First-principles data

LDA gives Ge2HfSiO6 (I4mm) (at 6 GPa) a calculated minimum direct band gap of 1.999 eV.
PET-MAD-S 1.6 (machine-learned potential) gives AuGaAl2Sb4 (Cm) an E_f of -0.11 eV/atom.
HSE06@PBE predicts that Cd2SSe (P3m1) has a calculated minimum direct band gap of 1.587 eV.
PET-MAD-S 1.6 (machine-learned potential) gives RbLiF2 (C2/c) (+2% uniaxial strain along [100], other dimensions held) a ΔE vs. the undeformed cell of 1.315 meV per atom and a uniaxial stress (tension positive) of 1.319 GPa.
rigid-ion Morse (force field) gives ordered Ge0.25Si0.75O2 (Cmmm, No. 65) (+3% (010) biaxial strain) a volume of 9.0 Å³/atom.
PBE+D3(BJ) predicts that ordered WS1.5Se0.5 (Pmm2, No. 25) (-1% uniaxial strain parallel to [001]) has a ΔE vs. the undeformed cell of 1.294 meV per atom and a uniaxial stress (tension positive) of -2.317 GPa.
revTPSS gives InTe (Fm-3m) (at 1 GPa) a volume of 29.0 Å³/atom. As measured, InTe (Fm-3m) at ambient pressure has a volume of 29.22 Å³/atom (diffraction).
PBE+U gives C6Gd3Ru8 (Fmmm, No. 69) an E_f of -0.04 eV/atom.
GFN1-xTB (tight binding) predicts that 2H-Si0.5Ge0.5 (under uniaxial strain of +2% in the [1-100] direction, other dimensions fixed) has a ΔE vs. the undeformed cell of 3.692 meV per atom and a uniaxial stress (tension positive) of 2.504 GPa.
HSE06@PBE gives In5AlP6 (P-4m2) a calculated minimum direct band gap of 1.429 eV.
SCAN gives double perovskite BiBr6Cs2Na a conduction-band effective mass of 0.45 mₑ.
GFN1-xTB (tight binding) gives GeSi3 (R3m) (+3% biaxial strain in the (0001) plane) (remark: without LO-TO splitting) a maximum zone-center phonon frequency (no LO-TO splitting) of 398 1/cm. Experimentally, Si0.75Ge0.25 (diamond-type random alloy, Fd-3m) has a highest zone-centre phonon of 502 cm⁻¹ (film, 300 K, Raman scattering).
PBEsol gives GeSi5W3 (Cm, No. 8) (+3% uniaxial strain parallel to [010]) a calculated band gap of 0.00 eV.
HSE06@PBE predicts that a nanosheet of ordered InSe0.5S0.5 (biaxial strain ε∥ = +1.5%) has a calculated band gap of 2.28 eV.
PBEsol gives Al2O6SnSr (R32, No. 155) a volume of 10.5 Å³/atom.
PET-OMAD-S (machine-learned potential) gives CuAu-ordered CuInS2 (P-4m2, No. 115) a GH of 23.55 GPa, an aggregate Young's modulus Y (VRH) of 63.80 GPa, a c11 of 118.3 GPa, a c12 of 39.97 GPa, a c13 of 62.77 GPa and a c33 of 89.80 GPa.
PBEsol gives ordered Ta1.5Nb0.5O5 (Pm, No. 6) ((001) biaxial strain, ε∥ = -3.6%, ε⊥ = 0) a hole eff. mass (directional harmonic avg.) of 2.019 mₑ, a ΔE vs. the undeformed cell of 57.84 meV per atom and a direction-averaged in-plane stress σip (positive for tension) of -16.74 GPa.
HSEsol gives cubic HfO3Pb (initial space group: Pm-3m) a calculated minimum direct band gap of 3.439 eV. Measurements on HfO3Pb (perovskite, Pbam) find a band gap of 3.4 eV (optical measurement).
RPBE gives marcasite-type P2Ru a volume of 14.9 Å³/atom. Experiment gives P2Ru (Pnnm) a volume of 14.42 Å³/atom (diffraction).
PBE+D3(BJ) gives MoNbS3Se (P3m1, No. 156) (under 1.5 GPa) a volume of 18.1 Å³/atom.
PBEsol gives CdMg2S4Zn (P3m1, No. 156) (in the Mg2CdZnSe4 lattice) a ⟨dNN⟩ of 2.521 Å and a S-site bond length averaged over the 4 nearest neighbours of 2.557 Å.
PBE gives AuFOPb (P4/nmm, No. 129) a crystal density of 11.21 g/cm3, a ⟨dNN⟩ of 2.591 Å, a lattice constant a of 3.808 Å, a unit-cell edge length c of 8.978 Å and an Au-site bond length averaged over the 4 nearest neighbours of 2.672 Å.
PBE predicts that ordered Hf0.25Zr0.75O2 (Amm2, No. 38) has a longest Hf bond length in the first coordination shell of 2.067 Å.
vdW-DF-cx gives GeO3Ti (Pm-3m, No. 221) a GH of 89.07 GPa, an aggregate Young's modulus Y (VRH) of 231.7 GPa, a c11 of 339.8 GPa, a c12 of 120.5 GPa and a c44 of 77.48 GPa.